DFT results

| formula | symmetry | case | method | remark | result | experiment |
|---|---|---|---|---|---|---|
| rocksalt SrO | Fm$\bar{3}$m | (100) surface | r2SCAN | - | ionization energy 3.74 eV | - |
| AgNbSe₃ | Cmcm | - | r²SCAN+rVV10 | - | cell volume per atom 21.1 Å³ per atom | - |
| orthorhombic Mo$_{3}$O$_{2}$S$_{7}$ | Amm2 | - | r2SCAN | - | high-frequency dielectric constant ε$_{∞}$ (r2SCAN) 7.86 | - |
| GaN: GaN with 2 N and 2 H added, in charge state +2, structure 105f0e | - | - | Our DFT code (PBEsol) | - | E − E$_{start}$ -0.10 eV | - |
| rhombohedral KN$_{3}$ | R$\bar{3}$m | - | r²SCAN+rVV10 | - | cell volume per atom 19.7 Å³ per atom | KN3 (I4/mcm): volume = 16.62 Å³/atom (diffraction) |
| orthorhombic Mg$_{2}$Au | Pnma | (100) surface | r2SCAN | - | work function Φ 3.47 eV | - |
| CH3SeH on a Ge–Ge dimer of Ge(100) at −2% strain | - | - | CCSD(T) embedded in MP2 | - | binding energy of the molecularly adsorbed state 0.871 eV; ΔE‡ for H migration 0.142 eV; E$_{b}$ (dissociated molecule) 2.51 eV; energy released by dissociation (−ΔE$_{diss}$) 1.64 eV | - |
| orthorhombic Te$_{2}$SO$_{7}$ | Pmn2$_{1}$ | - | r²SCAN+D4 | - | ΔH$_{f}$ -1.25 eV per atom | - |
| hexagonal SrCu | P6$_{3}$/mmc | - | PBE | - | cell volume per atom 31.6 Å³ per atom | - |
| 4H-SiC:Al ([Al] = 10^18.3 cm⁻³, growth temperature 1700 °C, anion share 1) | - | - | Our DFT code (r²SCAN) | in holes, at the solubility limit | log10 of the maximum achievable doping in cm⁻³ 19.73 | - |
| hexagonal MgNb$_{2}$B$_{6}$ | P6/mmm | - | r2SCAN | - | magnetization M 0.00 μB per atom | - |
| NV⁻ in diamond with back Si+Si+Si at (+2, +2, +2)% strain | - | - | VASP (PBE, k-mesh) | - | E$_{ZPL}$ 0.9838 eV; Huang–Rhys parameter S 1.49; Δμ$_{z}$ 3.08 D | - |
| monoclinic BaGeCl$_{4}$ | C2/c | - | HSE06 | - | computed smallest direct gap 4.39 eV | - |
| LuYF6 | P-6 | - | PBEsol ΔSCF, scaled to measurement | - | Ce³⁺ 4f→5d_1 excitation energy 5.27 eV; photon energy of Ce(III) 5d-4f luminescence 4.60 eV | - |
| orthorhombic ErNiC$_{2}$ | Amm2 | - | r2SCAN | 4f moments left out | magnetization M 0.00 μB per atom | - |
| rhombohedral LaWN$_{3}$ | R3c | O substitutional on N | r²SCAN, against HSE06's band edges | - | position of the defect's donor level below E$_{CBM}$ 0.31 eV; acceptor level above the VBM 1.71 eV; deepest defect level measured from the nearest band edge 0.31 eV | - |